Q: What does vdW-DF-cx give for Rh2CdHg3 (Cmmm) (+3% uniaxial strain along [010], other dimensions held)?
A: The theoretical VBM–CBM gap is 0.00 eV.

Q: What does AM05 give for barium palladium antimonide (BaPdSb) (P-6m2)?
A: The atomic volume is 29.3 Å³/atom.

Q: What does HSE06 hybrid DFT give for scandium antimonide (Sc2Sb) (P4/nmm)?
A: The formation enthalpy is -0.91 eV atom⁻¹.

In the lab, AlN (F-43m) shows a smallest direct gap of 5.93 eV (film, spectroscopic ellipsometry).
Task: estimate the GW (G₀W₀@HSE06) result for aluminium nitride (Fm-3m).
Answer: theoretical direct band gap 8.238 eV

Q: What does DFT-LDA give for Rb3NbSeTe3 (R3m) ((0001)-plane biaxial strain: -2.4%)?
A: The atomic volume is 36.3 Å³/atom.

Task: estimate the r2SCAN meta-GGA result for Mg2NbN3 (C2/m).
Answer: atomic volume 10.4 Å³/atom

Q: What does DFT (PBEsol) give for potassium gold iodide (K2AuI) (Fm-3m)?
A: The frequency of the lowest Γ-point optical mode (negative values denote imaginary frequencies) is 45.02 cm-1, the mean clamped-ion dielectric constant is 4.463, the mean long-wavelength refractive index is 2.112 and the refractive index difference ne − no is 0.000.

Task: estimate the PET-MAD-S 1.6 (machine-learned potential) result for Ca3NSb (P6_3/mmc).
Answer: formation enthalpy -1.22 eV atom⁻¹

Q: What does DFT (PBEsol) give for β″-MgAl3 (fixed MgGa3 cell)?
A: The density of states within about 0.2 eV of the Fermi energy is 0.349 states/eV per atom, the direction-averaged Drude plasma frequency is 9.623 eV and the orientation-averaged ρλ product is 7.105 10⁻¹⁶ Ω m².

Task: estimate the optPBE-vdW result for KZrPO5 (C2/c).
Answer: theoretical VBM–CBM gap 3.86 eV

Task: estimate the HSE06+BSE result for CsGeSbBr6 (P312) (on the lattice of CsSnSbBr6).
Answer: electron–hole binding energy of the lowest direct excitonic state 1.038 eV

Task: estimate the revTPSS result for Al4BAs5 (R3m).
Answer: direction-averaged hole mass mh (harmonic mean) 0.197 m₀

Q: What does DFT (PBEsol) give for InAlBAs3 (Pmn2_1)?
A: The atomic volume is 20.8 Å³/atom.

Task: estimate the r2SCAN meta-GGA result for silver copper gold antimonide (Ag4CuAu3Sb4) (I-42m).
Answer: density 10.46 g cm⁻³, average nearest-neighbour interatomic distance 2.827 angstrom, a-axis lattice constant 6.194 angstrom, cell parameter along the c axis 13.01 angstrom, average distance from Cu to its 12 nearest neighbors 2.907 angstrom and average distance from Au to its 12 nearest neighbors 2.957 angstrom

Task: estimate the MACE-MPA-0 (machine-learned potential) result for the Er-Nb-Al compound ErNbAl4 (F-43m).
Answer: bulk modulus 126 GPa

Task: estimate the r²SCAN+rVV10 result for the Ca-Co-Cu compound CaCoCu2 (R3m).
Answer: formation enthalpy 0.15 eV atom⁻¹

Q: What does PBEsol+DMFT give for HfNb3C2N2 (P3m1)?
A: The max. long-lived d moment (PM state) is 0.134 Bohr magnetons, the largest instantaneous d-electron local moment is 1.645 Bohr magnetons and the mass enhancement factor is 1.112.

Q: What does MACE-MPA-0 (machine-learned potential) give for YCoBN (P4/nmm)?
A: The isotropic shear modulus μ (Hill approximation) is 102.0 GPa, the polycrystalline Young's modulus (Hill) is 260.0 GPa, the C11 is 315.1 GPa, the C12 is 136.0 GPa, the C13 is 132.4 GPa and the C33 is 295.9 GPa.

Task: estimate the PET-MAD-S 1.6 (machine-learned potential) result for Pb4SSe2Te (P4/mmm) (-0.5% biaxial strain in the (001) plane).
Answer: atomic volume 30.1 Å³/atom

Q: What does optB88-vdW give for strontium mercury arsenide (SrHg2As2) (R-3m)?
A: The formation enthalpy is -0.32 eV atom⁻¹.

Q: What does optB86b-vdW give for barium gallium silicide (Ba2Ga3Si) (P6/mmm) ((11-20) in-plane biaxial strain of -3%, no out-of-plane cell relaxation)?
A: The density of states within about 0.4 eV of the Fermi energy is 0.510 states/eV per atom.

Task: estimate the SCAN0 result for zirconium platinum gallium antimonide (Zr2Pt2GaSb) (I-42d) (pressure: 4 GPa).
Answer: theoretical direct band gap 2.305 eV

Q: What does optB86b-vdW give for Co2NiRu5 (I4/mmm)?
A: The net spin moment is 0.20 μ_B/atom.

Q: What does DFT (PBEsol) give for cobalt aluminum indium germanide (Co4AlIn2Ge) (Pmmm)?
A: The formation enthalpy is -0.06 eV atom⁻¹.

Q: What does r²SCAN+SOC give for ZrAuAg2 (I-4m2)?
A: The density of states within about 0.2 eV of the Fermi energy is 0.617 states/eV per atom and the average Fermi velocity is 4.223 10⁵ m/s.

Task: estimate the DFT (PBEsol) result for hafnium aluminum silicide (Hf2AlSi2) (Immm) ((010)-plane biaxial strain: +1.6%).
Answer: frequency of the lowest Γ-point optical mode (negative values denote imaginary frequencies) 91.83 cm-1

Task: estimate the r2SCAN meta-GGA result for Ga2Al2N3Sb (Cmm2).
Answer: formation enthalpy -0.34 eV atom⁻¹

Q: What does TASK give for lead molybdenum fluoride (PbMoF6) (R-3)?
A: The density of states within about 0.2 eV of the Fermi energy is 0.987 states/eV per atom, the spin polarisation near the Fermi level is 100 % and the maximum spin magnetic moment on a single atom is 1.862 Bohr magnetons.

Task: estimate the DFT-LDA result for iron diphosphide (I4/mcm).
Answer: density of states within about 0.2 eV of the Fermi energy 0.467 states/eV per atom

Task: estimate the r2SCAN meta-GGA result for CaIn2PbIBr5 (P1).
Answer: atomic volume 38.1 Å³/atom

When unstrained In2O3 (Ia-3) is measured, the band gap is 2.8 eV (indirect).
Task: estimate the PBE0 result for Rh2O3(II)-type diindium trioxide ((001)-plane biaxial strain: +1.5%).
Answer: theoretical VBM–CBM gap 3.06 eV

Q: What does DFT (PBEsol) give for the Cu-Au-Sn compound Cu3Au2Sn (C2/m) ((010)-plane biaxial strain: -3%)?
A: The atomic volume is 15.2 Å³/atom.